Calculations on GaBNP [P-6m2] with PET-OMAD-S+D3(BJ) (machine-learned potential) yield a formation energy of -0.08 eV per atom.

Calculations on rocksalt BaSe with MS2 yield a formation energy of -2.22 eV per atom. When it is measured, the formation enthalpy is -89 kcal/mol (298.15 K).

With BLYP, we obtain for Ti₂LaKO₆ [I-42m] a formation energy of -3.20 eV per atom.

Calculations on Ni₂MnCo₃Fe₂ [Pmmm] with PET-OMat-S (machine-learned potential) yield a formation energy of 0.01 eV per atom.

With DFT-PBE, we obtain for GaAlN2 [P3m1] (P3m1 order with 17% unlike pairs) (remark: doubtful: it includes the strain energy of another functional's geometry) a formation energy of -0.95 eV per atom.

Calculations on Sn₂HfSiO₈ [C2/m] with SevenNet-0+D3(BJ) (machine-learned potential) yield a formation energy of -2.42 eV per atom.

With SevenNet-0 (machine-learned potential), we obtain for Mg₃P₂ [Pn-3m] a formation energy of -0.52 eV per atom. When Mg3P2 (cubic, Ia-3) is measured, the formation enthalpy is -466 kJ/mol.

Calculations on SbO₂ [Fm-3m] with DFT-PBEsol (remark: doubtful) yield a formation energy of -1.03 eV per atom. Experiment gives Sb2O4 (cervantite, Pna21) a formation enthalpy of -907.5 kJ/mol (298.15 K).

Calculations on SnCuO₂ [P4mm] with SevenNet-l3i5 (machine-learned potential) (remark: doubtful: it includes the strain energy of another functional's geometry) yield a formation energy of -0.85 eV per atom.

With PBE+D3, we obtain for a sheet of MgO a formation energy of -2.11 eV per atom.

With DFT-PBE, we obtain for a 2D sheet of As₂Te₃ a formation energy of 0.00 eV per atom.

With MACE-MPA-0 (machine-learned potential), we obtain for Zn4P2S [P4/mmm] a formation energy of -0.02 eV per atom.

Calculations on WNbCsO₆ [Imma] with DFT-PBEsol yield a formation energy of -2.49 eV per atom.

Calculations on In5P3As2 [I-4m2] with SCAN yield a formation energy of -0.32 eV per atom.

Calculations on ordered Hf₀.₇₅Zr₀.₂₅O₂ [I-42m] with DFT-PBE yield a formation energy of -3.42 eV per atom.

With DFT-r2SCAN, we obtain for Al₂NiCo [P4/mmm] (remark: doubtful: it includes the strain energy of another functional's geometry) a formation energy of -0.59 eV per atom.

Calculations on AlY₂ScN₄ [P4mm] with MACE-MPA-0 (machine-learned potential) yield a formation energy of -1.46 eV per atom.

With WC, we obtain for Sr2ZrSnO6 [Pmm2] (remark: doubtful: it includes the strain energy of another functional's geometry) a formation energy of -2.86 eV per atom.

With PBE+U, we obtain for VFeSr₃O₇ [I4mm] a formation energy of -2.73 eV per atom.

Calculations on Ni₃Pt₂Co [Cm] with MACE-MPA-0 (machine-learned potential) yield a formation energy of -0.04 eV per atom.

Calculations on ordered AlP₀.₅Sb₀.₅ [F-43m] with SevenNet-0 (machine-learned potential) yield a formation energy of -0.34 eV per atom.

With DFT-r2SCAN, we obtain for beta-Si₃N₄ (input structure in space group P63/m) a formation energy of -1.28 eV per atom. When Si3N4 (P63/m) is measured, the formation enthalpy is -828 kJ/mol, or -1.226 eV/atom (powder, 298.15 K, fluorine combustion calorimetry).

With DFT (LDA), we obtain for AlInCuCo [P4mm] (remark: doubtful: it includes the strain energy of another functional's geometry) a formation energy of -0.16 eV per atom.

Calculations on CoTiF6 [Fm-3m] with DFT-PBEsol (remark: not the ground state) yield a formation energy of -2.75 eV per atom.